{"formula": "Zr2Mo5CrN8", "sg": "P2/m", "case": "at 9 GPa", "xc": "DFT-r2SCAN", "d_max from N to its first coordination shell [angstrom]": 2.258, "dilatation ΔV/V [%]": -2.610}
{"formula": "In3GaP4", "sg": "R3m", "xc": "DFT-PBEsol", "calculated Eg [eV]": 0.30, "measured": "In0.75Ga0.25P (P63mc): band gap = 1.6 eV (nanostructure, 10 K, photoluminescence assigned to band-to-band emission)"}
{"formula": "L10 iron platinum", "case": "under biaxial strain of -1.6% in the (001) plane", "xc": "DFT-PBE", "DOS near EF (about ±0.2 eV) [states/eV per atom]": 0.626, "average Fermi velocity [10⁵ m/s]": 5.222, "spin polarization near the Fermi level [%]": -38.26, "max. atomic spin moment ms [Bohr magnetons]": 2.886, "E_strained − E_unstrained [meV per atom]": 7.390, "average in-plane stress (tensile positive) [GPa]": -5.728, "measured": "FePt (P4/mmm): ordered moment = 2.8 μB (for Fe, by neutron diffraction, on a bulk sample)"}
{"formula": "Fe3PtNi", "sg": "P4mm", "xc": "DFT-PBE", "magnetization M [Bohr magnetons per atom]": 1.79}
{"formula": "AlN (aluminum nitride)", "sg": "P6_3/mmc", "xc": "r²SCAN+rVV10", "calculated Eg [eV]": 5.75, "measured": "AlN (P63mc): band gap = 6.3 eV (direct)"}
{"formula": "In5AlN6", "sg": "Pmm2", "xc": "DFT-PBE", "lowest ω_opt(Γ) (< 0 if imaginary) [cm^-1]": 66.34}
{"formula": "1T-hafnium disulphide", "case": "under biaxial strain of +0.8% in the (0001) plane", "xc": "HSE06@PBE", "calculated smallest direct gap [eV]": 2.806}
{"formula": "rock-salt barium selenide", "case": "under biaxial strain of +2.4% in the (001) plane", "xc": "rev-vdW-DF2", "E_strained − E_unstrained [meV per atom]": 11.88, "average in-plane stress (tensile positive) [GPa]": 2.035}
{"formula": "TaCu", "sg": "R-3m", "xc": "DFT-PBEsol", "heat of formation [eV atom⁻¹]": 0.28}
{"formula": "WSeTe", "case": "nanosheet, ε_biax = -1.2% in plane", "xc": "r²SCAN+rVV10", "ionization energy [eV]": 4.95}
{"formula": "ZrGeO4", "sg": "P-4m2", "xc": "DFT-PBE", "ρ [g/cm³]": 5.732, "mean nearest-neighbor separation [angstrom]": 1.960, "unit cell dimension a [angstrom]": 3.464, "c-axis length [angstrom]": 5.502, "mean bond length between the Zr site and its 4 nearest neighbours [angstrom]": 1.989}
{"formula": "LuSe (lutetium monoselenide)", "sg": "P6_3/mmc", "xc": "DFT-PBE", "calculated Eg [eV]": 0.00}
{"formula": "AgRhPtBi", "sg": "F-43m", "case": "on the lattice of LiRhPtBi", "xc": "DFT-PBE", "DOS near EF (about ±0.2 eV) [states/eV per atom]": 0.738, "average Fermi velocity [10⁵ m/s]": 4.122}
{"formula": "HfTiN2", "sg": "P4/mmm", "xc": "LAK", "DOS near EF (about ±0.2 eV) [states/eV per atom]": 0.385, "average Fermi velocity [10⁵ m/s]": 7.810}
{"formula": "Ge3CoP3", "sg": "P2_1", "xc": "DFT-PBE", "volume per atom [Å3/atom]": 17.0}
{"formula": "SrPbAsBr", "sg": "Pmm2", "case": "fixed SrPbAsI cell", "xc": "PBE0@PBE", "calculated smallest direct gap [eV]": 2.329}
{"formula": "Co3NiFe4", "sg": "Im-3m", "xc": "DFT-r2SCAN", "magnetization M [Bohr magnetons per atom]": 2.29}
{"formula": "SnSiC2", "sg": "P6_3mc", "xc": "DFT-PBE", "calculated smallest direct gap [eV]": 2.086}
{"formula": "BiSb3Se2Te4", "sg": "Cm", "case": "under biaxial strain of +1.6% in the (001) plane", "xc": "DFT-PBEsol", "d_max from Se to its first coordination shell [angstrom]": 3.098, "lattice strain Δd/d0 of the (001) planes [%]": -1.217}
{"formula": "Y3Sc2InN6", "sg": "Cm", "case": "under biaxial strain of -0.75% in the (010) plane", "xc": "PET-OMat-S (machine-learned potential)", "volume per atom [Å3/atom]": 13.2}
{"formula": "NaBiRu2O6", "sg": "R3", "xc": "DFT-PBE", "magnetization M [Bohr magnetons per atom]": 0.38}
{"formula": "HfSnS4", "sg": "P-4m2", "case": "at a pressure of 1.5 GPa", "xc": "DFT-PBE", "volume per atom [Å3/atom]": 21.6}
{"formula": "CuPt-ordered Ga2PAs", "sg": "R3m", "xc": "DFT-PBE", "lowest ω_opt(Γ) (< 0 if imaginary) [cm^-1]": 69.10}
{"formula": "alpha-gallium orthoarsenate", "sg": "P3_121", "case": "+3% biaxial (11-20) strain at constant perpendicular cell length", "xc": "MACE-MPA-0 (machine-learned potential)", "E_strained − E_unstrained [meV per atom]": 6.433, "average in-plane stress (tensile positive) [GPa]": 2.132}
{"formula": "Hf2PtNiSi4", "sg": "Pm", "xc": "DFT (LDA)", "DOS near EF (about ±0.2 eV) [states/eV per atom]": 0.336}
{"formula": "α-Zn3P2", "sg": "P42/nmc", "xc": "DFT-PBE", "remark": "doubtful: it includes the strain energy of another functional's geometry", "heat of formation [eV atom⁻¹]": -0.20, "measured": "formation enthalpy = -159 kJ/mol (298 K, relative to white phosphorus)"}
{"formula": "Tl2FBr", "sg": "P4/mmm", "xc": "PET-MAD-S 1.6 (machine-learned potential)", "heat of formation [eV atom⁻¹]": -1.31}
{"formula": "Ba2ZrTiO6", "sg": "P4mm", "xc": "DFT-HSE06", "calculated smallest direct gap [eV]": 3.319}
{"formula": "NbW2Mo3", "sg": "C2/m", "case": "+1.6% biaxial strain in the (010) plane", "xc": "DFT-r2SCAN", "volume per atom [Å3/atom]": 16.4}
{"formula": "ScBi2GaO6", "sg": "R-3", "case": "under biaxial strain of -1% in the (0001) plane", "xc": "DFT (LDA)", "hole effective mass (harmonic mean over directions) [m_0]": 1.565}
{"formula": "GeSiO4", "sg": "C2", "case": "at a pressure of 4 GPa", "xc": "optB88-vdW", "remark": "doubtful", "hole effective mass (harmonic mean over directions) [m_0]": 2.803}
{"formula": "TaVO5", "sg": "I4mm", "case": "at a pressure of 8 GPa", "xc": "DFT-PBEsol", "calculated Eg [eV]": 0.20}